Crystal; Symmetry; System; Method; Remark; Result; expt.
Cs₂Po₅(001); C2/m; 5.3 Å thick film; DFT (r2SCAN); -; calculated E_g (direct) 0.708 eV; -
Ru₂YbSi₂; I4/mmm; neutral Ru vacancy, 25-atom supercell; HISS; doubtful; N(E) within ~0.4 eV of E_F 0.344 states/eV per atom; -
Sr2ScNbO6; C2/m; -; DSH; -; "calculated widest band gap in the vicinity of the Fermi level 5.745 eV; calculated energy gap between occupied and unoccupied states 5.745 eV"; -
InTi₂N MAX phase; -; Na on the In site, 1 of 8 replaced; rev-vdW-DF2; -; N(E) within ~0.4 eV of E_F 0.571 states/eV per atom; -
AuRh₂Y₄(101̄1); R3̄m; 8.2 Å thick film; optB88-vdW; -; calculated band gap 0.0 eV; -
RaGa2Br6; R3; sheet, 1 layer; r2SCAN+D3(BJ)+SOC; -; ionisation energy 7.0 eV; -
GaCr₃Mg₂S₈; R3̄m; neutral Mg vacancy, 28-atom supercell; HSEsol; not the ground state; "calculated widest band gap in the vicinity of the Fermi level 0.778 eV; calculated energy gap between occupied and unoccupied states 0.139 eV; total magnetization of the cell 16 μ_B; highest spin moment of any atom 2.970 μ_B"; -
LuLiSTe(112̄0); P3m1; 6.1 Å thick film; HISS+SOC; -; ionisation energy 5.6 eV; -
Hf₄ON₄; I4/m; -; DFT (PBEsol); -; "N(E) within ~0.4 eV of E_F 0.192 states/eV per atom; mixing energy relative to Hf₄O₅ and Hf₄N₅ in the I4/m structure -130.2 meV atom⁻¹"; -
Be₄B; P4/nmm; neutral B-on-Be antisite (11-fold site), 40-atom supercell; hybrid DFT (HSE06); -; N(E) within ~0.4 eV of E_F 0.083 states/eV per atom; -
TaLaBa₂O₆; R3̄; Co on the Ta site, 1 of 4 replaced; DFT (r2SCAN); -; "total magnetization of the cell 2 μ_B; highest spin moment of any atom 1.585 μ_B"; -
Ge₉C; Imm2; -; vdW-DF2; -; N(E) within ~0.2 eV of E_F 0.054 states/eV per atom; -
PtRu₆Ta₅(010); Immm; 10.2 Å thick film; optB88-vdW; doubtful: it includes the strain energy of another functional's geometry; surface energy per unit area 2.6 J/m2; -
rock-salt BiPu; -; -; DFT-LDA; not the ground state; "N(E) within ~0.2 eV of E_F 5.192 states/eV per atom; average band velocity magnitude at E_F 0.590 10⁵ m/s; spin polarisation of the electronic states near the Fermi level 96.85 %; highest spin moment of any atom 5.046 μ_B"; ordered moment = 0.5 μB (for Pu)
Co₂Sc₂Mg₃; P2/m; -; vdW-DF-C09; -; calculated band gap 0.0 eV; -
CaCl₂(101); P4₂/mnm; 13.9 Å thick film; mBEEF; -; electron affinity 2.0 eV; -
γ-Nb4N3; I4/mmm; Se substituting for N (site 1 of 2), 1 in 15; DFT (r2SCAN); -; N(E) within ~0.4 eV of E_F 0.395 states/eV per atom; -
Al₂GaInS₆; C2/c; neutral S vacancy (next to 1 Al, 1 Ga and 1 In), 40-atom supercell, elemental reference states; DFT (r2SCAN); -; ΔE_f 2.2 eV; -
Y3MoC3; Cmcm; neutral Y-on-Mo antisite, 28-atom cell, from the pure elements; DFT-LDA; doubtful: it includes the strain energy of another functional's geometry; ΔE_f 1.8 eV; -
ScRuPtSn; I-4m2; -; TPSS; -; N(E) within ~0.4 eV of E_F 0.291 states/eV per atom; -
RhIn5; I4/mcm; Pb substituting for In (10-fold site), 1 in 20; hybrid DFT (HSE06); doubtful; N(E) within ~0.4 eV of E_F 0.345 states/eV per atom; -
In2Ga2N3As; R3m; -; DFT-LDA; -; N(E) within ~0.4 eV of E_F 0.075 states/eV per atom; -
CoAgAl2; P-3m1; -; DFT (PBEsol); -; minimum optical phonon frequency ω_min at the Γ point (imaginary modes negative) 81.37 cm-1; -
MgHgZnTe3; Cm; (010) surface, 4.5 Å film; r2SCAN+D4; -; surface energy per unit area 0.3 J/m2; -
In₂Pd₄LaMg(112̄0); R3̄m; 9.1 Å thick film; hybrid DFT (HSE06); -; calculated band gap 0.0 eV; -
ZrLiSe₂(112̄0); P3̄m1; 11.0 Å thick film; DFT (PBEsol); -; electron work function 4.2 eV; -
InAgSe₂; -; (112̄0) thin film, thickness t ≈ 9 Å (ordered-cell indices); DFT-LDA; -; electron affinity 5.0 eV; -
ZnRh₅(101); P4/mmm; 5.2 Å thick film; HSE12s; -; calculated band gap 0.0 eV; -
CoRh₅La₈; I4̄; Ag on the Rh site (site 1 of 2), 1 of 10 replaced; DFT (PBEsol); -; substitution energy 0.9 eV; -
IrCa₄O₆; R3̄c; -; r2SCAN+D3(BJ)-ATM; -; highest spin moment of any atom 0.505 μ_B; ordered moment = 0.42 μB (for Ir, taking the moments' arrangement from a calculation, at 4 K, by neutron diffraction, on a powder)
palmierite-type Nb₂Ba₃O₈; -; Br on the O site (2-fold site), 1 of 16 replaced; DFT (r2SCAN); -; total magnetization of the cell 1 μ_B; -
IrMgRbCl₆(112̄0); P312; 9.4 Å thick film; hybrid DFT (HSE06); -; surface energy per unit area 0.4 J/m2; -